the ScInN<sub>2</sub> (11-20) surface (space group #166) (8.1 Å film) was studied in PBEsol, where its ionization energy equals 3.99 eV.

Within vdW-DF-cx, V substituting for W in WMoSe4 (space group P-6m2) (1 in 4) (remark: doubtful: it includes the strain energy of another functional's geometry) is found to have a substitution energy of -0.44 eV.

Zr2PbSi (space group Pmn21) was studied in LDA (remark: doubtful: it includes the strain energy of another functional's geometry), where its energy of formation equals -0.49 eV/atom.

the RhPtO<sub>4</sub> (010) surface (space group #65) (9.6 Å film) was studied in PBEsol, where its surface energy equals 1.09 J/m2.

L21 TiCo<sub>2</sub>Sn was studied in PBEsol, where its density of states within about 0.4 eV of the Fermi level equals 0.525 states/eV per atom, its spin polarisation near the Fermi level equals 11.79 % and its largest spin moment on one atom equals 1.011 μB. Experiment gives it an ordered moment of 1.03 μB (for Co, Moment per Co).

A free-standing 2D crystal of InGa<sub>3</sub>Te<sub>2</sub>SeS was studied in HSE06, where its calculated band gap equals 1.96 eV.

Within PBEsol, Mg<sub>3</sub>Zn<sub>2</sub>HgO<sub>6</sub> (space group #5) is found to have a lattice constant a of 10.26 Å, a lattice constant b of 4.700 Å and a lattice constant c of 6.555 Å.

Within PBE, the (010) surface of LaCu2InO4 (space group C2/m) (5.5 Å film) is found to have a surface energy of 0.65 J/m2.

A neutral B interstitial in delta-MoN (space group P63mc) (32-atom cell) was studied in PBEsol, where its density of states within about 0.4 eV of the Fermi level equals 0.423 states/eV per atom.

Within PBE, a free-standing 2D crystal of Y<sub>4</sub>ClF<sub>3</sub> is found to have a work function of 3.42 eV.

The In<sub>Sn</sub> defect in SnCoO<sub>2</sub> (space group #166) (1 in 7) was studied in PBEsol (remark: doubtful), where its density of states within about 0.4 eV of the Fermi level equals 0.275 states/eV per atom.

GeHf5N8 (space group Pm) was studied in PBE, where its energy of formation equals -1.19 eV/atom.

Within LDA, the V<sub>P</sub><sup>×</sup> defect (site 3 of 4) in B<sub>2</sub>Al<sub>3</sub>P<sub>4</sub>As (space group #160) (40-atom cell, from the pure elements) (remark: doubtful: it includes the strain energy of another functional's geometry) is found to have a defect formation energy of 3.65 eV.

CoCu (space group #123) was studied in PBE, where its density of states within about 0.4 eV of the Fermi level equals 1.049 states/eV per atom, its spin polarisation near the Fermi level equals -68.63 %, its shear modulus (Hill average) equals 52.47 GPa, its Young's modulus (Hill average) equals 142.4 GPa, its largest spin moment on one atom equals 1.685 μB and its Poisson's ratio (Hill average) equals 0.357.

A neutral Na interstitial in Na5Cd2As3 (space group I4/mmm) (30-atom cell) was studied in r2SCAN, where its largest shift of a host atom equals 0.184 Å.

the magnesium germanium nitride (11-20) surface (space group #156) (4.8 Å film) was studied in RPBE, where its electron affinity equals 3.95 eV.

Within PBEsol, the B<sub>i</sub><sup>×</sup> defect in L11 NiCu (32-atom cell) is found to have a density of states within about 0.4 eV of the Fermi level of 0.797 states/eV per atom, a spin polarisation near the Fermi level of -6.61 % and a largest spin moment on one atom of 0.090 μB.

Cd2InGa3O8 (space group R-3m) was studied in PBEsol, where its bulk modulus equals 161 GPa.

Within SevenNet-0 (machine-learned potential), SnGe<sub>2</sub>O<sub>6</sub> (space group #5) is found to have a volume of 15.6 Å³/atom.

Within PBEsol, Ti<sub>4</sub>CN<sub>3</sub> (space group #166) is found to have a density of states within about 0.4 eV of the Fermi level of 0.358 states/eV per atom.

A sheet of CdCl2 (space group P-4m2) (2 layers) was studied in r2SCAN+rVV10, where its mean electron mass equals 0.46 m_e.

Within PBE, the EuGe2-type calcium disilicide (11-20) surface (space group #164) (5.8 Å film) is found to have a surface energy of 0.80 J/m2.

Within optB86b-vdW, the (11-20) surface of TlAlPAs (space group P3m1) (10.3 Å film) is found to have a calculated smallest direct gap of 0.721 eV.

Within r2SCAN+D3(BJ), NbMo₂ReS₈ (space group Pmm2, orthorhombic) is found to have a volume of 17.9 Å³/atom.